LaY3Zn3Ga (space group R3m) was studied in r2SCAN meta-GGA, where its V/N equals 23.7 Å³ per atom.
Within rev-vdW-DF2, Sb4As2Te3S (space group Cm) is found to have a V/N of 28.8 Å³ per atom.
Na4MoN2SO (space group P1) was studied in r2SCAN meta-GGA, where its V/N equals 17.4 Å³ per atom.
Within DFT (PBEsol), KO (space group Cmce) is found to have a V/N of 18.5 Å³ per atom. When it is measured, the volume is 19.10 Å³/atom (diffraction).
Within r2SCAN meta-GGA, SrH2F4 (space group Fddd) is found to have a V/N of 12.3 Å³ per atom.
ScHfIr2 (space group P4/mmm) was studied in DFT (PBEsol), where its V/N equals 16.7 Å³ per atom.
Pd3In (space group P63/mmc) was studied in DFT (PBEsol), where its V/N equals 15.7 Å³ per atom.
Al10As8BiP (space group P-4) was studied in HSE06 hybrid DFT, where its V/N equals 23.4 Å³ per atom.
Hf2TiC2 (space group C2/m) was studied in PET-OMat-S (machine-learned potential), where its V/N equals 14.1 Å³ per atom.
Within PBEsol+D3(BJ), NaBeP (space group P4/nmm) is found to have a V/N of 14.8 Å³ per atom.
Within DFT (PBEsol), Sr4Cu3Pd (space group Pm) is found to have a V/N of 30.3 Å³ per atom.
KCuTe (space group P-6m2) was studied in r2SCAN meta-GGA, where its V/N equals 28.8 Å³ per atom. When KCuTe (P63/mmc) is measured, the volume is 28.57 Å³/atom (diffraction).
Within r²SCAN+D3(BJ), Zr2TiSe3Te3 (space group Cm) is found to have a V/N of 27.3 Å³ per atom.
Within PET-OMat-S (machine-learned potential), Cu2ScAlS2Se2 (space group C2) is found to have a V/N of 21.5 Å³ per atom.
Within vdW-DF, SnReS4 (space group Cm) (remark: doubtful: the cells may differ in a second way, such as a distortion that only some of them made, so their differences needn't come from the stated change) is found to have a V/N of 22.5 Å³ per atom.
Ti2ZrNi4Si4 (space group Immm) was studied in DFT (PBEsol), where its V/N equals 13.0 Å³ per atom.
Within DFT (PBEsol), ErScP2O8 (space group I-4m2) is found to have a V/N of 11.1 Å³ per atom.
Cd5S3Te2 (space group R3m) was studied in DFT (PBEsol), where its V/N equals 28.2 Å³ per atom.
Sc2MnC2 (space group C2/m) was studied in MACE-MPA-0 (machine-learned potential), where its V/N equals 13.2 Å³ per atom.
RuIrCu3Al5 (space group Cm) was studied in r2SCAN meta-GGA, where its V/N equals 14.1 Å³ per atom.
TaNb2Mo3 (space group Cmm2) was studied in DFT (PBEsol), where its V/N equals 16.3 Å³ per atom.
Within PET-OMAD-S (machine-learned potential), Ba7SrGe4As8 (space group P1) is found to have a V/N of 30.2 Å³ per atom.
Within HSE06 hybrid DFT, Ir4CuAl3 (space group Fmmm) is found to have a V/N of 13.2 Å³ per atom.
Se (space group Pm-3m) was studied in WC, where its V/N equals 21.7 Å³ per atom. Experiment gives Se (P21/c) a volume of 30.13 Å³/atom (diffraction).